Computed values

Ba2MnAl2O6 (R-3m); r2SCAN+rVV10; largest on-site spin moment: 4.505 Bohr magnetons
NaPuCO5 (P6_3/mmc), +1.2% biaxial strain parallel to (11-20); LDA+U; largest on-site spin moment: 2.385 Bohr magnetons
Ca2OsBiO6 (R-3), -3% biaxial strain parallel to (0001); optB88-vdW; largest on-site spin moment: 1.800 Bohr magnetons
MgLa2FeO6 (C2/m), under 6 GPa pressure; HSE06; largest on-site spin moment: 1.910 Bohr magnetons
RbFeF6 (R-3m), spins up-up-down; WC; largest on-site spin moment: 2.348 Bohr magnetons; energy referenced to the calculation started from parallel spins: -1.645 meV per Fe atom
CrGaB2O6 (R-3), +2.25% uniaxial strain parallel to [0001]; HSE06; largest on-site spin moment: 2.885 Bohr magnetons
wolframite-type NiMoO4 (P2/c), +0.8% uniaxial strain parallel to [010]; PBEsol+U; largest on-site spin moment: 1.728 Bohr magnetons [experimental value: unstrained NiMoO4 (C2/m): ordered moment = 1.45 μB (for Ni, 1.5 K, neutron powder diffraction)]
GdO2 (C2/m); PBEsol+SOC; largest on-site spin moment: 6.734 Bohr magnetons; maximum on-site orbital magnetic moment (absolute value): 0.015 Bohr magnetons